First-principles data

Formula & Symmetry & System & Method & Remark & Result & lab value \\
\hline
Al$_{2}$BAs$_{3}$ & I$\bar{4}$m2 & neutral Al vacancy defect, 30-atom simulation cell & LAK & - & M$_{tot}$ per cell 1 Bohr magnetons; maximum site-projected spin moment 0.170 Bohr magnetons & - \\
Zr$_{7}$TiCo$_{4}$ & P1 & middle dopant–dopant configuration & r²SCAN & - & minimum distance between the two titanium atoms 3.616 Å & - \\
PtCu$_{4}$Ga & P$\bar{3}$m1 & (11$\bar{2}$0) face, film 8.3 angstroms in thickness & optB88-vdW & - & calculated VBM–CBM gap 0.0 eV & - \\
chalcopyrite CdGeP$_{2}$ & I$\bar{4}$2d & Cu dopant on a Ge site, 1 out of 10 & GGA-PBEsol & - & ΔE$_{sub}$ 1.8 eV & - \\
B4P3N & Imm2 & - & GFN1-xTB (tight binding) & - & hole eff. mass (directional harmonic avg.) 0.467 mₑ; highest Gamma-point phonon wavenumber of the calculated cell 1084 cm^-1 & - \\
NbRhSi & Pnma & Au dopant on a Rh site, 1 out of 8 & SevenNet-0 (machine-learned potential) & - & ΔE$_{sub}$ 1.7 eV & - \\
VMo7 & P4/mmm & W substituting for Mo (site 2 of 4), 1 in 28 & GGA-PBEsol & - & lattice parameter along the a axis 4.396 Å; lattice parameter c 6.221 Å; average bond length at the dopant site (8 nearest neighbors) 2.687 Å; change in average atomic volume 0.103 % & - \\
MgMn2Rh3 & P4/mmm & - & r²SCAN & - & net magnetic moment μ 1.4 μB/atom & - \\
Pd$_{2}$CuAl & I4/mmm & (100) face, film 10.0 angstroms in thickness & HSE & - & work function φ 4.5 eV & - \\
Ca$_{2}$Mg$_{3}$La & P4/mmm & (101) face, film 11.1 angstroms in thickness & r²SCAN & - & surface energy per unit area 0.8 J/m² & - \\
Sr$_{2}$AlGeAs & P2$_{1}$/m & - & PET-OMat-S (machine-learned potential) & - & atomic volume 30 Å³/atom & - \\
CsAg$_{3}$Se$_{2}$ & C2/m & (100) face, film 22.8 angstroms in thickness & r²SCAN & - & electron affinity χ 3.5 eV & - \\
HgZn$_{2}$Se$_{2}$Te & P3m1 & neutral Se antisite on the Hg site, 24-atom simulation cell & r²SCAN & - & average outward relaxation of the first-neighbor shell around the defect -0.001 Å; maximum host-atom displacement 0.553 Å & - \\
Au$_{6}$In$_{2}$Sn & C2/m & (100) face, film 6.5 angstroms in thickness & r²SCAN & - & surface energy per unit area 0.8 J/m² & - \\
In$_{3}$GaAlSb$_{5}$ & Imm2 & (100) face, film 4.5 angstroms in thickness & vdW-DF3-opt1 & - & electron affinity χ 4.1 eV & - \\
Zr6PtPd & I4/mmm & (100) surface, 7.0 Å film & GGA-PBEsol & - & work function φ 3.9 eV & - \\
CePdGa$_{6}$ & P4/mmm & - & GGA-PBEsol & - & lattice parameter along the a axis 4.313 Å; lattice parameter c 7.788 Å & a = 4.35, c = 7.922 Å (single crystal, single-crystal X-ray diffraction) \\
SrCaGe & P4/nmm & - & GGA-PBEsol & - & bulk modulus B 33 GPa & - \\
Nb$_{2}$CrMn & Fm$\bar{3}$m & neutral Mn vacancy defect, 32-atom supercell, referenced to the pure elements & r²SCAN & doubtful & defect formation energy 2.2 eV & - \\
Ga$_{3}$AlTeSe$_{3}$ & P3m1 & neutral Se vacancy defect (site 1 of 6), 64-atom supercell, referenced to the pure elements & HSE06+D3(BJ) & doubtful: it includes the strain energy of another functional's geometry & defect formation energy 3.0 eV & - \\
Zr$_{3}$N$_{2}$ & R3m & (11$\bar{2}$0) face, film 6.4 angstroms in thickness & PET-OMat-S (machine-learned potential) & - & surface energy per unit area 1.8 J/m² & - \\
Sb$_{2}$Se$_{2}$Te & R3m & Br dopant on a Se site (6-fold site), 1 out of 14 & r2SCAN+D3(BJ) & - & ΔE$_{sub}$ 0.1 eV & - \\
SnO2 & Pnma & (001) surface, 11.3 Å film & r2SCAN+D3(BJ) & - & ionization potential (IP) 8.5 eV & SnO2 (P42/mnm): ionisation energy 7.9 eV \\
InGa$_{4}$Al & C2/m & - & r²SCAN & doubtful & D(E) averaged from about 0.2 eV below to about 0.2 eV above E$_{F}$ 0.352 states/eV per atom & - \\